compound & space group & experiment & theory & remark & formation energy from the elements [eV/atom] \\
\hline
SrZn2Cl2F4 & No. 8 & - & r2SCAN meta-GGA & - & -2.65 \\
Ba2Zn2As2O & No. 139 & - & DFT (PBEsol) & - & -0.97 \\
In5AlAs2Sb4 & No. 156 & - & DFT (PBEsol) & - & -0.10 \\
InHI & No. 71 & - & RPA@r²SCAN & doubtful: it includes the strain energy of another functional's geometry & -0.40 \\
Cd3Pt4Al & No. 139 & - & HSE06 hybrid DFT & - & -0.63 \\
ordered Ba0.5Sr0.5Te & No. 160 & - & rSCAN & doubtful: it includes the strain energy of another functional's geometry & -1.97 \\
Zr2Ga & No. 194 & Zr2Ga (I4/mcm): formation enthalpy -160 kJ/mol, or -0.553 eV per atom (give or take 0.022, by direct synthesis calorimetry) & r2SCAN meta-GGA & - & -0.50 \\
BaCa3O4 & Cmmm & - & TM & - & -2.85 \\